Computed values

crystal; symmetry; case; functional; remark; computed energy band gap [eV]; experiment
orthorhombic scandium arsenate; Cmmm, #65; -; mBJ; -; 2.68; -
orthorhombic Al₄AuPt₅Ca₂; Cmmm, #65; uniaxially strained by +0.75% along [001]; r²SCAN; -; 0.00; -
orthorhombic ZnCdTe₂; Pmn2₁, #31; -; HSE06; -; 1.76; -
triclinic NiScF₆; P1̄, #2; in the unit cell of ScPtF₆; HSE06; -; 3.14; -
monoclinic CrLi₂OF₅; Cm, #8; -; r2SCAN+rVV10; -; 1.95; -
Hg3ZnTe4; Pm; -; LDA; -; 0.00; -
orthorhombic WMoTi₂Ge₄Si₄; C222, #21; -; r²SCAN; -; 0.00; -
orthorhombic Bi₂S₂BrI; Pmm2, #25; -; LDA; doubtful: it relaxed to a cell whose proportions differ from the given one's by over 8%; 1.10; -
In2GaSbAs2; Imm2; -; GW (G0W0@r2SCAN); -; 0.50; -
monoclinic Na₂Te₅; C2/m, #12; -; HSE06; -; 0.45; -
tetragonal InGaBaS₄; P4/nbm, #125; in the unit cell of SrGaInS₄; HSE06; -; 3.36; -
β-cristobalite silicon dioxide; I4̄2d, #122; -; HSE06; -; 7.71; SiO2 (amorphous, fused silica): band gap 9.0 eV (298 K)
WCu2In; P4/mmm; -; HSE06; -; 0.00; -
monoclinic CdAgKS₂; P2/c, #13; -; RS-DDH; -; 3.47; CdAgKS2 (alloy, P-3m1): band gap 1.92 eV (diffuse reflectance)
Al3NAs2; I-4m2; -; r²SCAN; -; 0.67; -
tetragonal Mo₄VNb₃; P4/mmm, #123; -; AM05; -; 0.00; -